{"formula": "calcium beryllium germanide CaBeGe", "sg": "F-43m", "xc": "GGA-PBEsol", "formation energy per atom [eV per atom]": -0.09}
{"formula": "ordered RbAuSe0.5S0.5", "sg": "Amm2", "xc": "PET-OMAD-S (machine-learned potential)", "volume per atom [Å^3/atom]": 30.7}
{"formula": "intermetallic Mo4Rh", "sg": "R-3m", "xc": "r²SCAN", "remark": "doubtful", "free-carrier plasma energy in the c direction [eV]": 6.007}
{"formula": "ReB3", "sg": "R-3m", "xc": "r²SCAN+SOC", "volume per atom [Å^3/atom]": 9.1}
{"formula": "ordered InP0.4As0.4Sb0.2", "sg": "Imm2", "xc": "GGA-PBEsol", "remark": "without LO-TO splitting", "highest-frequency Γ mode without LO–TO splitting [cm^-1]": 298}
{"formula": "AgCuGeTe4Zn", "sg": "I-4", "case": "(001)-plane biaxial strain: -1.5%", "xc": "r²SCAN", "minimum optical phonon frequency ω_min at the Γ point (imaginary modes negative) [cm^-1]": 40.66}
{"formula": "intermetallic LaCu", "sg": "R-3m", "xc": "MS1", "remark": "doubtful", "mean Fermi speed [10⁵ m/s]": 2.707}
{"formula": "zinc hafnium oxide Zn2HfO4", "sg": "Cmmm", "xc": "HSE", "volume per atom [Å^3/atom]": 12.0}
{"formula": "zinc oxide ZnO", "xc": "GGA-PBEsol", "volume per atom [Å^3/atom]": 11.8, "measured": "volume = 11.90 Å³/atom (293 K, diffraction)"}
{"formula": "Ga5AlSb6", "sg": "P3m1", "xc": "PET-OMAD-S+D3(BJ) (machine-learned potential)", "directionally averaged lattice thermal conductivity κ_L at 300 K [W/m·K]": 18.21, "κ_ph(300 K) perpendicular to the c axis [W/m·K]": 19.46, "c-axis lattice thermal conductivity at 300 K [W/m·K]": 15.72, "orientation-averaged phonon thermal conductivity at 300 K for isotopically pure material [W/m·K]": 18.61}
{"formula": "lanthanum scandium lutetium oxide LaSc2LuO6", "sg": "P3m1", "xc": "r²SCAN+D3(BJ)", "m_e* [m0]": 1.16}
{"formula": "AgCuSe4SiZn", "sg": "I-4", "xc": "PET-OMAD-S (machine-learned potential)", "formation energy per atom [eV per atom]": -0.35}
{"formula": "intermetallic CoIrPt8", "sg": "P4/m", "xc": "OFR2", "volume per atom [Å^3/atom]": 14.7}
{"formula": "intermetallic Pt2AgIn", "sg": "P4/mmm", "xc": "HSE", "elastic Debye temperature θ_D [K]": 258.6}
{"formula": "gold copper scandium oxide AuCuSc2O4", "sg": "P-6m2", "case": "P = 4 GPa", "xc": "GGA-PBEsol", "minimum optical phonon frequency ω_min at the Γ point (imaginary modes negative) [cm^-1]": 42.82}
{"formula": "intermetallic La2RhPd", "sg": "P4/mmm", "xc": "LDA", "volume per atom [Å^3/atom]": 22.1}